DFT results

According to rVV10, VNbS$_2$Se$_2$ (space group P$\bar{3}$m1) has a bulk modulus B of 42 GPa.

At the r²SCAN+SOC level, ZnAu$_3$Y$_4$ (space group P4/mmm) ((001) in-plane biaxial strain of -3%) shows a mean atomic volume of 22.2 A^3/atom.

According to r²SCAN+rVV10, Cu$_4$Au$_5$Pd (space group Cmmm) has a heat of formation of -0.09 eV/atom.

According to GGA-PBEsol, Cd$_2$BeSeTe$_2$ (space group Imm2) has a heat of formation of -0.40 eV/atom.

At the PET-OMAD-S (machine-learned potential) level, W$_2$HfSi$_2$C$_5$ (space group R3m) (remark: without LO-TO splitting) shows a maximum zone-center phonon frequency (no LO-TO splitting) of 839 cm-1.

At the HSE level, Pd$_2$MnMg (space group R$\bar{3}$m) shows a mean atomic volume of 15.7 A^3/atom.

According to optB88-vdW, BeHg3S2Te2 (space group R3m) has a mean atomic volume of 28.0 A^3/atom.

At the HSEsol level, CuRb$_2$Cl$_3$ (space group I4/mmm) shows a calculated smallest direct gap of 3.712 eV and an orientationally averaged effective hole mass (harmonic average) of 2.273 mₑ.

According to HSE, Ag$_2$KCs$_3$As$_2$ (space group Pm) (lattice fixed to that of Cs$_3$KAg$_2$P$_2$) has a bulk modulus B of 22 GPa.

At the r²SCAN+rVV10 level, MoHfSr$_2$O$_6$ (space group Fm$\bar{3}$m) (lattice fixed to that of Ba$_2$HfMoO$_6$) (remark: doubtful: the cells may be in different spin or electronic states, so their differences needn't come from the stated change) shows an average DOS within approximately ±0.2 eV of the Fermi level of 0.323 states/eV per atom.

When unstrained CuScO2 (3-layer polytype, R-3m) is measured, the optical gap is 3.88 eV (powder, UV-vis absorption spectra). According to AM05, delafossite CuScO$_2$ (space group R$\bar{3}$m) ((0001) biaxial strain, ε$_∥$ = +4.5%, ε$_⊥$ = 0) has a calculated smallest direct gap of 2.322 eV.

At the rev-vdW-DF2 level, Pb2CdSeO6 (space group Fm-3m) (remark: doubtful: the gap is so narrow that the bands may be inverted) shows an orientationally averaged effective hole mass (harmonic average) of 1.721 mₑ.

According to GGA-PBEsol, AgScCs$_2$H$_6$ (space group Fm$\bar{3}$m) has a mean atomic volume of 15.4 A^3/atom.

According to PET-OMat-S (machine-learned potential), Ni$_3$PtFe$_2$V$_2$ (space group I4mm) has a mean atomic volume of 12.2 A^3/atom.

At the r²SCAN level, GaIn$_3$As$_2$Sb$_2$ (space group Pmm2) ((001) in-plane biaxial strain of +1.5%) shows a longest center-to-vertex distance in the As coordination polyhedron of 2.680 angstrom and a lattice strain Δd/d$_0$ of the (001) planes of -1.569 %.

As measured, SrCl2 (Fm-3m) has a formation enthalpy of -198.1 kcal/mol (single crystal, 298 K). At the DFT-LDA level, fluorite-type SrCl2 (space group Fm-3m) shows a heat of formation of -2.76 eV/atom.